Simulation summary

formula; symmetry; functional; volume [Å³/atom]; experimental value
Cr2CaO4; Fd-3m; MACE-MPA-0 (machine-learned potential); 12.2; Cr2CaO4 (Pmmn): volume = 11.79 Å³/atom (diffraction)
GaCu2Ba; R-3m; SevenNet-l3i5 (machine-learned potential); 23.1; -